YInTe2 (R-3m, rhombohedral), (0001) surface plane; r2SCAN meta-GGA (remark: may be polar); specific surface energy 0.47 J/m²
LiMg2Ni3 (P63/mmc, hexagonal); r2SCAN meta-GGA; volume 13.2 Å^3/atom
K2HgTe (Fm-3m); DD-r2SCANH with spin-orbit coupling; computed E_g 2.57 eV
BaAc7Sb5Te2Se (Pmmm, orthorhombic); r2SCAN+rVV10; volume 38.0 Å^3/atom
IrCu (P63/mmc, hexagonal); r2SCAN meta-GGA; E_form 0.07 eV/atom
Ni2Th7O12 (P-3m1); r2SCANh; volume 15.1 Å^3/atom
TiV2O7 (Pa-3); r2SCAN meta-GGA; volumetric mass density 2.77 g/cm^3; energy relative to competing phases -18 meV/atom; cohesive energy (E_coh) 6.14 eV/atom
CdGa2SiP4 (I-42m, tetragonal); G0W0 from r2SCAN; computed direct–fundamental quasiparticle gap difference (G₀W₀, electron–hole interaction neglected) 0.01 eV
double perovskite Ba2MgMoO6; r2SCAN meta-GGA; computed E_g 2.48 eV [experiment: band gap = 2.7 eV (powder, diffuse reflectance)]
Rh2Ir2Si3As (P21/c, monoclinic); r2SCAN meta-GGA; volumetric mass density 10.68 g/cm^3; energy relative to competing phases 62 meV/atom; cohesive energy (E_coh) 5.94 eV/atom; N(E_F) 0.30 per eV per atom
Sc2Co3Al9 (C2/c, monoclinic), (11-2) surface plane, NSP calculation; r2SCAN meta-GGA; specific surface energy 2.00 J/m²
RbAg2TaSe4 (I222, orthorhombic); r2SCAN+rVV10; volumetric mass density 5.84 g/cm^3; energy relative to competing phases 69 meV/atom; cohesive energy (E_coh) 3.99 eV/atom